[DFT-r2SCAN] Ge1 Nb3 Se6 (P6_3/mcm): cell volume per atom = 22 Å³ per atom
[r²SCAN+rVV10] I6 Rb2 Si1 (P6_3mc): cell volume per atom = 39 Å³ per atom
[DFT-PBE] SnSe2 (P-3m1): cell volume per atom = 30 Å³ per atom [experimental value: volume 25.73 Å³/atom (diffraction)]
[DFT-r2SCAN] Au2 Ba1 P4 (Fddd): cell volume per atom = 23 Å³ per atom [experimental value: volume 22.54 Å³/atom (293 K, diffraction)]
[r²SCAN+U] YFeO3 (yttrium orthoferrite) (P6_3/mmc): cell volume per atom = 13 Å³ per atom [experimental value: YFeO3 (Pnma): volume 11.19 Å³/atom (diffraction)]
[vdW-DF2] (C2H8N)2(Br2)Br2 (C2/m): cell volume per atom = 13 Å³ per atom
[DFT-r2SCAN] Fe1 Ga10 La2 (I4/mmm): cell volume per atom = 19 Å³ per atom
[r²SCAN+rVV10] ordered K0.2Li0.8Br (P2_1): cell volume per atom = 27 Å³ per atom
[DFT-r2SCAN] C1 Mo1 U1 (R-3m): cell volume per atom = 14 Å³ per atom
[DFT-r2SCAN] Al1 Ca1 Zn1 (P6_3/mmc): cell volume per atom = 22 Å³ per atom
[DFT-r2SCAN] Cu4 La1 Li2 (I4/mmm): cell volume per atom = 16 Å³ per atom
[r²SCAN+rVV10] NaCu3ZrS4 (P-43m): cell volume per atom = 21 Å³ per atom
[r²SCAN+rVV10] CdPdCl6 (R3): cell volume per atom = 24 Å³ per atom
[r²SCAN+D4] Br4 S5 Se3 (Cm): cell volume per atom = 32 Å³ per atom
[r²SCAN+rVV10] Bi6 Cd3 Cl8 Te2 (C2/m): cell volume per atom = 30 Å³ per atom
[DFT-HSE06] Be1 Li1 N1 (Pnma): cell volume per atom = 7 Å³ per atom [experimental value: Be1 Li1 N1 (P21/c): volume 8.58 Å³/atom (diffraction)]